[DFT (LDA)] O3PbZr (P4mm) (remark: doubtful: it includes the strain energy of another functional's geometry): E_form = -2.79 eV per atom
[GLLB-SC] ordered ZnS0.625Se0.375 (P3m1), -1% strain applied along the [1-100] axis: conduction-band effective mass = 0.17 m_0
[DFT-PBE] Co6NbW (P-6m2), at p = 20 GPa: unit-cell edge length a = 5.015 Å, c = 4.027 Å, volumetric mass density = 11.93 g/cc, average nearest-neighbor distance = 2.431 Å, average distance from the Nb site to its 12 nearest neighbors = 2.515 Å
[rVV10] Ni3Pd (Pmmn), FM state (remark: doubtful: it includes the strain energy of another functional's geometry): E_form = 0.07 eV per atom
[DFT-PBEsol] 4H-SZn, under biaxial strain of +0.8% in the (0001) plane: unit-cell edge length a = 3.817 Å, c = 12.33 Å, volumetric mass density = 4.160 g/cc, average nearest-neighbor distance = 2.325 Å, shortest center-to-vertex distance in the Zn coordination polyhedron = 2.322 Å, maximum first-shell bond length around zinc = 2.331 Å; vs experiment: unstrained SZn (4H, P63mc): a = 3.823, c = 12.52 Å; unstrained SZn (α, P63mc): density = 4.087 g/cm³
[DFT-PBEsol] Co3Fe (P4/mmm): unit-cell edge length a = 2.453 Å, c = 7.028 Å, volumetric mass density = 9.138 g/cc, average nearest-neighbor distance = 2.441 Å
[DFT (r2SCAN)] NbO6Pb2Sc (Pmm2), +1.5% strain applied along the [010] axis: average volume per atom = 14.0 A^3/atom
[DFT (r2SCAN)] Ba3CrLaO6 (R-3c): total magnetic moment per atom = 0.27 μB per atom
[DFT-PBEsol] GaInN3Sc (Cm), under biaxial strain of +1.6% in the (100) plane: average volume per atom = 13.8 A^3/atom
[HSE06@PBE] Ge2BiSb3Te8 (Pm) (remark: doubtful: the step to a band edge, which was taken from another method's bands, may not hold here): computed bandgap = 0.44 eV
[DFT-PBEsol] scrutinyite-type O2Sn (remark: without LO-TO splitting): highest-frequency Γ mode without LO–TO splitting = 713 1/cm; vs experiment: O2Sn (rutile (cassiterite), P42/mnm): highest zone-centre phonon = 773 cm⁻¹ (Raman)
[Stillinger-Weber (force field)] Cd3S2Te (P3m1), under biaxial strain of -2% in the (0001) plane: energy difference ΔE with respect to the unstrained lattice = 7.900 meV per atom, direction-averaged in-plane stress σip (positive for tension) = -2.405 GPa
[DFT-PBE] ordered Ga0.5Al0.5N (Cm): computed smallest direct gap = 2.777 eV
[DFT (LDA)] Hg2Sb2Te5 (P3m1), P3m1 atomic arrangement with 43% mixed pairs (remark: doubtful: it includes the strain energy of another functional's geometry): relative energy vs. the P-3m1 ordering with 29% heteroatomic pairs = 25.29 meV per atom
[DFT (r2SCAN)] NaYAsBr (R3m) (remark: without LO-TO splitting): highest-frequency Γ mode without LO–TO splitting = 208 1/cm
[SevenNet-l3i5+D3(BJ) (machine-learned potential)] C5Si4Zr (R3m): Voigt–Reuss–Hill shear modulus = 42.83 GPa, Hill-averaged Young's modulus = 119.4 GPa, elastic stiffness coefficient c11 = 334.4 GPa, elastic stiffness coefficient c12 = 120.7 GPa, elastic stiffness coefficient c13 = 96.40 GPa, elastic stiffness coefficient c33 = 390.0 GPa